DFT results

## WAlO₄ in Cmmm, (001)-plane biaxial strain: +1%
DFT (r2SCAN) results
longest Al bond length in the first coordination shell: 1.917 Å
out-of-plane strain normal to (001): -0.620 %

## K₃Sc₂AlSb₃H₃ in R3
hybrid DFT (HSE06) results
remark: doubtful
direction-averaged hole mass mh (harmonic mean): 2.985 m0

## chalcopyrite magnesium silicon arsenide
TPSS results
atomic volume: 23.8 Å³/atom

## Au2CdI4 in I-42m
DFT (PBEsol) results
direction-averaged hole mass mh (harmonic mean): 0.318 m0
G_Hill: 6.45 GPa
VRH Young's modulus: 17.10 GPa
elastic stiffness c11: 22.39 GPa
elastic stiffness c12: 14.29 GPa

## cubic cesium cadmium chloride in Pm3̄m
MACE-MPA-0 (machine-learned potential) results
atomic volume: 30.5 Å³/atom
experimental value: volume = 28.12 Å³/atom (diffraction)

## Zr₃Co₄Zn in R3̄m
MACE-MPA-0 (machine-learned potential) results
remark: without LO-TO splitting
highest-frequency Γ mode without LO–TO splitting: 212 cm^-1

## Ti₃VC₂Sb₂ in P3m1
HSE12 results
DOS within ~0.2 eV of EF: 0.350 states/eV per atom

## NaCuSe in Cmcm
DFT (r2SCAN) results
lowest zone-center optical phonon frequency (negative if imaginary): 45.83 cm^-1
average high-frequency dielectric constant: 5.604
n_avg (long-wavelength limit, mean over directions): 2.367

## Al₂GaB₂P₅ in Cm, uniaxial [010] strain of +4.5%, laterally clamped
hybrid DFT (HSE06) results
average nearest-neighbor distance ⟨dNN⟩: 2.132 Å
min. Ga–1NN distance: 2.339 Å
longest Ga bond length in the first coordination shell: 2.365 Å

## NbW₃VC₅ in P3m1
PET-OMat-S (machine-learned potential) results
atomic volume: 10.5 Å³/atom

## MgCdCu in P4/nmm
PET-MAD-S 1.6 (machine-learned potential) results
remark: without LO-TO splitting
highest-frequency Γ mode without LO–TO splitting: 254 cm^-1

## InAl5As3P3 in P3m1
vdW-DF-cx results
computed lowest direct band-gap energy E_dir: 1.175 eV

## RuAlCl₆ in R3̄m, -2% [0001] uniaxial strain
rVV10 results
remark: not the ground state
atomic volume: 29.9 Å³/atom

## TaIr₃ in P6₃/mmc
DFT (LDA) results
DOS within ~0.2 eV of EF: 0.367 states/eV per atom

## Ga₇P₅Sb₂ in R3m
GFN1-xTB (tight binding) results
atomic volume: 24.2 Å³/atom

## Rb2PdF3Cl in Amm2, +6.75% shear strain between [001] and [010]
DFT (PBEsol) results
lowest zone-center optical phonon frequency (negative if imaginary): 63.29 cm^-1

## In₄Al₂NAs₅ in Pm, lattice fixed to that of In₄Al₂NP₅
DFT (r2SCAN) results
lowest zone-center optical phonon frequency (negative if imaginary): 29.97 cm^-1

## CuTiSn in P6₃mc
SCAN results
DOS within ~0.2 eV of EF: 0.488 states/eV per atom

## Cd₆HfO₈ in Fm3̄m, lattice fixed to that of Ca₆HfO₈
DFT (r2SCAN) results
remark: without LO-TO splitting
highest-frequency Γ mode without LO–TO splitting: 590 cm^-1

## Hf₂ZrS₅Se in Cm
r²SCAN+D3(BJ) results
remark: doubtful
conduction-band effective mass: 0.64 m0

## Co₄AlIn₂Ge in Pmmm
DFT (r2SCAN) results
mass per unit volume: 8.739 g/cm^3
average nearest-neighbor distance ⟨dNN⟩: 2.539 Å
unit-cell edge length a: 3.012 Å
b-axis length: 4.220 Å
unit-cell parameter c: 8.448 Å
average distance from Al to its 14 nearest neighbors: 2.790 Å

## Ba2SeTe in R3m
PBEsol+D3 results
energy relative to the R3̄m phase: 74.88 meV per atom

## ordered HfPtZn₀.₅Hg₀.₅ in C2/m
DFT (r2SCAN) results
DOS within ~0.2 eV of EF: 0.342 states/eV per atom

## Cu2Ag5 in C2/m
PET-OMat-S (machine-learned potential) results
G_Hill: 21.91 GPa
VRH Young's modulus: 61.12 GPa
Voigt-Reuss-Hill Poisson ratio ν_VRH: 0.395
vL (polycrystal): 3.593 km s⁻¹
shear sound speed (polycrystalline): 1.497 km s⁻¹
Debye temperature from elastic constants: 199.4 K

## ordered Cd₀.₇₅Hg₀.₂₅S₀.₂₅Se₀.₂₅Te₀.₅ in Amm2
hybrid DFT (HSE06) results
atomic volume: 31.2 Å³/atom

## ordered In₀.₂₅Ga₀.₅Al₀.₂₅Sb₀.₇₅As₀.₂₅ in Amm2
DFT (r2SCAN) results
average distance from As to its 4 nearest neighbors: 2.579 Å

## RbAuC₂ in P4/mmm
TM results
ΔEf: 0.27 eV per atom

## Ta₆GaSi in Pm3̄
PET-OMat-S (machine-learned potential) results
atomic volume: 17.2 Å³/atom

## ScAlN2 in P4/mmm
hybrid DFT (HSE06) results
computed energy gap: 1.82 eV

## CaMgSe₂ in R3̄m
PET-MAD-S 1.6 (machine-learned potential) results
atomic volume: 23.2 Å³/atom

## PtS in P42/mmc, +1.5% shear strain between [001] and [100]
revM11 results
computed lowest direct band-gap energy E_dir: 7.083 eV
experimental value: unstrained PtS (P42/mmc): band gap = 1.4 eV (powder, diffuse reflectance)

## ordered ZnS₀.₅Se₀.₅ in P3m1, (0001)-plane biaxial strain: -0.5%
DFT (PBEsol) results
E_strain: 0.562 meV per atom
average in-plane stress (tensile positive): -0.707 GPa